Computed values

Q: What does r²SCAN+D3(BJ) give for tellurium (Te) [#221] (under +3% shear between [110] and [001])?
A: The computed band gap is 0.00 eV.
As measured, unstrained Te (P3121) has a band gap of 0.33 eV.

Task: estimate the HSE06@PBE result for InGaO3 [R32].
Answer: computed band gap 2.87 eV
Experimentally, InGaO3 (β-Ga2O3 type, C2/m) has a band gap of 3.3 eV (approximate).

Task: estimate the r²SCAN+rVV10 result for 1T-NiTe2 [P-3m1] (-1.5% biaxial strain in the (10-10) plane).
Answer: computed band gap 0.00 eV
In experiments on unstrained NiTe2 (P-3m1), the band gap is 0 eV (a metal, no gap).

Task: estimate the DFT (LDA) result for an isolated sheet of In₄TeSeS₂.
Answer: computed band gap 1.04 eV

Q: What does PBE+D3(BJ) give for HfTe5 [Cmcm] (+2% biaxial strain in the (010) plane, other dimensions held)?
A: The computed band gap is 0.00 eV.
Measurements on unstrained HfTe5 (Cmcm) find a band gap of 0.02 eV (single crystal, Arrhenius fit of resistance).

Task: estimate the r²SCAN0 result for ScLaSi2O7 [C2].
Answer: computed band gap 7.80 eV

Task: estimate the DFT-HSE06 result for ScInBN3 [P-3m1].
Answer: computed band gap 0.00 eV

Q: What does r²SCAN+rVV10 give for BiSb₃Te₆ [#8] (remark: doubtful: the gap is so narrow that the bands may be crossed or inverted)?
A: The computed band gap is 0.12 eV.
As measured, BiSb3Te6 (alloy, R-3m) has a band gap of 0.17 eV (FTIR absorption edge).